[SCAN] Si20C19Br (P3m1, trigonal) (remark: doubtful): maximum local spin moment = 0.024 μB
[HSE06] CsCu5Se3 (Pmma, orthorhombic), (100) slab, 14.9 Å film: computed VBM–CBM gap = 0.77 eV; vs observed: bulk CsCu5Se3 (Pmma): band gap 1.4 eV (optical absorption)
[r2SCAN] BaSrCrNbO6 (F-43m, cubic) (remark: not the ground state): net magnetization = 0.30 μ_B/atom
[optPBE-vdW] Hg2PCl2 (C2/m, monoclinic), lead on the phosphorus site (PbP), 1 in 6: computed widest band gap in the vicinity of the Fermi level = 0.852 eV, computed energy separation between the highest filled and lowest empty states = 0.000 eV
[PBEsol] ordered AlSb0.75P0.25 (P-43m, cubic): bulk modulus = 60 GPa
[HSE06] Ta3NbC2N2 (P-6m2), neutral C vacancy, 32-atom cell, from the pure elements (remark: doubtful: it includes the strain energy of another functional's geometry): formation energy = 1.27 eV
[HSE06] NaCr3O8 (C2/m, monoclinic), phosphorus on the oxygen site (PO) (site 3 of 3), 1 in 24: substitution energy E_sub = 4.90 eV
[r2SCAN] CaHg2 (P6/mmm, hexagonal), (11-20) slab, 12.2 Å film: surface energy σ = 0.81 J m⁻²